Computed values

SrCd₃F₈ [Pm3̄m], at 6 GPa
functional: PET-OMat-S (machine-learned potential)
volume: 13.7 Å³ per atom

pyrite-type SnO₂, +2% biaxial strain in the (111) plane
functional: rigid-ion Morse (force field)
volume: 11.4 Å³ per atom
lab value: unstrained SnO2 (P42/mnm): volume 11.91 Å³/atom (diffraction)

Pb2TiMnO6 [P4/mmm], -0.8% uniaxial strain along [110]
functional: LDA
volume: 11.3 Å³ per atom

PdAl₂Si₂ [P3̄m1]
functional: LDA
volume: 16.6 Å³ per atom

CdHgTe₂ [P3m1], at 4 GPa
functional: Stillinger-Weber (force field)
volume: 31.1 Å³ per atom

Si3Sn [P-4m2], +0.8% biaxial strain in the (001) plane
functional: GFN1-xTB (tight binding)
volume: 24.3 Å³ per atom

Cu3Au-type Pt₃Sn
functional: PBE
volume: 16.7 Å³ per atom
lab value: volume 16.00 Å³/atom (diffraction)

CdSnGe₂O₇ [C2]
functional: MACE-MPA-0+D3(BJ) (machine-learned potential)
volume: 13.1 Å³ per atom

AlIn2GaAs4 [P-42m], +0.8% uniaxial strain along [001]
functional: SevenNet-l3i5 (machine-learned potential)
volume: 26.7 Å³ per atom

ZnAl₂SnN₄ [Pm]
functional: PBEsol
volume: 11.9 Å³ per atom

Al₂PAs [R3m], +1% biaxial strain in the (0001) plane
functional: PET-MAD-S 1.6 (machine-learned potential)
volume: 22.0 Å³ per atom

GdZnPO [R3̄m], -0.5% uniaxial strain along [1-100]
functional: MACE-MPA-0 (machine-learned potential)
volume: 17.1 Å³ per atom

PbGe [F-43m], -0.8% uniaxial strain along [111]
functional: PET-OMAD-S (machine-learned potential)
volume: 31.5 Å³ per atom

Li₂ScInO₄ [I4̄m2]
functional: PBEsol
volume: 10.5 Å³ per atom

Cu₂Sc₂S₃Se [C2]
functional: PBEsol
volume: 20.9 Å³ per atom

Ge₃Si₅ [P3m1], -1% biaxial strain in the (0001) plane
functional: PET-MAD-S 1.6 (machine-learned potential)
volume: 20.7 Å³ per atom

W3NbS4Te4 [Pm]
functional: PBE+D3(BJ)
volume: 21.6 Å³ per atom

Ga₃AlN₄ [P4̄3m], -0.5% uniaxial strain along [111]
functional: rSCAN
volume: 11.3 Å³ per atom

GaAlN₂ [P3m1], -2% biaxial strain in the (0001) plane
functional: PBEsol
volume: 10.6 Å³ per atom

Sr₂TiSnO₆ [P4/mmm]
functional: SevenNet-l3i5+D3(BJ) (machine-learned potential)
volume: 12.8 Å³ per atom

VTiCN [R3m], -2% uniaxial strain along [1-100]
functional: PBEsol
volume: 9.0 Å³ per atom

Cu₂S [Cmcm]
functional: r2SCAN+D3(BJ)
volume: 15.6 Å³ per atom
lab value: Cu2S (P43212): volume 15.02 Å³/atom (diffraction)

Ga₆InAlN₈ [P4̄2m]
functional: PBE+D4
volume: 11.9 Å³ per atom

body-centered cubic Na
functional: PET-OMAD-S (machine-learned potential)
volume: 36.2 Å³ per atom
lab value: volume 37.71 Å³/atom (5 K, diffraction)

In₂Ga₃As₅ [R3m], -0.75% biaxial strain in the (0001) plane
functional: PET-MAD-S 1.6+D3(BJ) (machine-learned potential)
volume: 24.4 Å³ per atom

In2AlSb3 [P3m1]
functional: r2SCAN+rVV10
volume: 32.9 Å³ per atom

Cd₃BeZnSeTe₄ [C222]
functional: r²SCAN
volume: 29.9 Å³ per atom

MgZnAsCl [P3m1], at 3 GPa
functional: r²SCAN
volume: 22.2 Å³ per atom

Ni₄AgCuSn₂ [R3̄m], +2.4% uniaxial strain along [1-100]
functional: PBE
volume: 14.2 Å³ per atom

Ti3CoPd2Ge3 [Amm2], +2% uniaxial strain along [001]
functional: PET-MAD-S 1.6 (machine-learned potential)
volume: 14.9 Å³ per atom

MgCd₃S₂Se₂ [Cm]
functional: SevenNet-l3i5+D3(BJ) (machine-learned potential)
volume: 26.1 Å³ per atom

Zn2Cd2Se3Te [Pmm2]
functional: SevenNet-l3i5 (machine-learned potential)
volume: 28.1 Å³ per atom